Formula	Symmetry	System	Functional	Remark	Result	measured
LaSc2Zn	P4/mmm	-	DFT-PBEsol	-	density of states within about 0.2 eV of the Fermi level 1.269 states/eV per atom; shear modulus (Hill average) 30.38 GPa; Young's modulus (Hill average) 75.40 GPa; elastic constant C11 93.25 GPa; elastic constant C12 30.64 GPa; elastic constant C13 38.54 GPa	-
hexagonal NbTe	No. 187	-	DFT (r2SCAN)	-	density 8.447 g/cm³; mean distance to the nearest neighbour 2.815 Å; lattice constant a 3.684 Å; lattice constant c 3.688 Å; mean distance from the Te site to its 6 nearest neighbours 2.815 Å	-
BaHN	I4mm	-	DFT-PBEsol	-	hole mass (harmonic mean over directions) 0.709 m_e; shear modulus (Hill average) 19.39 GPa; Young's modulus (Hill average) 51.67 GPa; elastic constant C11 96.46 GPa; elastic constant C12 27.62 GPa	-
tetragonal Sc$_2$RuIn	No. 123	at 4.5 GPa	DFT (r2SCAN)	-	density of states within about 0.2 eV of the Fermi level 0.311 states/eV per atom; mean Fermi velocity 6.087 10⁵ m/s	-
SiS2	Pnnm	-	DFT-PBEsol	doubtful	mean electronic relative permittivity 12.05; long-wavelength refractive index (mean over directions) 3.471	-
tetragonal MgZr$_4$Ag	No. 123	-	SevenNet-l3i5 (machine-learned potential)	-	bulk modulus 76 GPa	-
Li₂ZnGeS₂Se₂	C2	-	DFT (r2SCAN)	-	energy of formation -0.96 eV/atom	-
trigonal InAl$_3$SbAs$_3$	No. 156	-	HISS+SOC	-	calculated band gap 1.22 eV	-
tetragonal YZrSb	No. 129	-	vdW-DF-C09	-	density of states within about 0.4 eV of the Fermi level 0.845 states/eV per atom	-
Ni2CuAl2	P3m1	-	DFT-PBEsol	without LO-TO splitting	top optical phonon 401 cm-1	-
tetragonal Sc$_2$FeCuCo$_4$C$_2$	No. 139	at 2 GPa	DFT-PBEsol	-	volume 10.8 Å³/atom	-
trigonal Ga$_5$Al$_3$TeSe$_7$	No. 156	-	rVV10	without LO-TO splitting	top optical phonon 433 cm-1	-
tetragonal Ti$_3$Cu$_4$	No. 139	-	PET-OMat-S (machine-learned potential)	-	energy of formation -0.13 eV/atom	formation enthalpy = -68 kJ/mol, or -0.1 eV/atom (calorimetry)
rhombohedral LaScS$_2$	No. 166	-	HISS	-	density of states within about 0.2 eV of the Fermi level 0.312 states/eV per atom; mean Fermi velocity 6.884 10⁵ m/s	-
trigonal TaTi$_2$SiC$_4$	No. 156	-	DFT-PBEsol	-	lowest optical phonon at the zone centre (negative if imaginary) 74.85 cm⁻¹	-
K2Sr2AsP	P-4m2	-	PET-OMat-S (machine-learned potential)	-	shear modulus (Hill average) 12.17 GPa; Young's modulus (Hill average) 31.47 GPa; elastic constant C11 40.22 GPa; elastic constant C12 23.13 GPa; elastic constant C13 12.66 GPa; elastic constant C33 51.13 GPa	-
monoclinic Sn$_2$TeSe$_6$	No. 12	-	DFT (LDA)	-	energy of formation -0.20 eV/atom	-
orthorhombic La$_2$Ir$_2$Ni	No. 71	-	hybrid DFT (HSE06)	doubtful: it includes the strain energy of another functional's geometry	energy of formation -0.62 eV/atom	-
YNbO4	Cmcm	-	HISS	-	calculated smallest direct gap 6.667 eV	YNbO4 (C2/c): optical gap = 4.1 eV (absorbance spectrum)
orthorhombic Ga$_3$PAsSb	No. 44	-	MS-PBEl	-	calculated band gap 0.40 eV	-
orthorhombic Sc$_2$InN$_3$	No. 71	at 15 GPa	PET-OMat-S (machine-learned potential)	-	lowest optical phonon at the zone centre (negative if imaginary) 158.9 cm⁻¹; mean lattice thermal conductivity at 300 K 21.76 W/(m K); mean lattice thermal conductivity at 300 K with a single isotope of each element 21.79 W/(m K)	-
BeHgZn3S3Te2	Cm	-	hybrid DFT (HSE06)	-	density 5.461 g/cm³; mean distance to the nearest neighbour 2.376 Å; lattice constant a 13.44 Å; lattice constant b 3.992 Å; lattice constant c 9.908 Å; β of the conventional cell 120.0 °	-
trigonal Cs$_2$ZrCl$_6$	No. 164	+1.5% uniaxial strain along [1-100]	DFT-PBEsol	without LO-TO splitting	top optical phonon 317 cm-1	-
tetragonal NbPt	No. 123	-	hybrid DFT (HSE06)	-	density of states within about 0.2 eV of the Fermi level 0.450 states/eV per atom; mean Fermi velocity 7.314 10⁵ m/s	-